Calculated properties

| compound | space group | method | volume [Å³/atom] | experiment |
|---|---|---|---|---|
| GaAsO4 | C222_1, #20 | DFT-r2SCAN | 14.8 | GaAsO4 (P3121): volume 13.61 Å³/atom (173 K, diffraction) |
| Al2Ga2Sb2O9 | Pbam, #55 | DFT-r2SCAN | 12.1 | - |
| InMg2SbO6 | R3, #146 | DFT-r2SCAN | 11.2 | - |
| double perovskite CdSr2TeO6 | - | DFT-r2SCAN | 13.8 | - |
| CoGeB2O6 | R-3, #148 | r2SCAN+U | 8.8 | - |
| UNiO4 | Imma, #74 | r2SCAN+U | 12.1 | - |
| ZrSrGeO5 | C2/c, #15 | DFT-r2SCAN | 14.1 | - |
| MnK2S2 | Ibam, #72 | r2SCAN+rVV10 | 26.1 | volume 27.06 Å³/atom (diffraction) |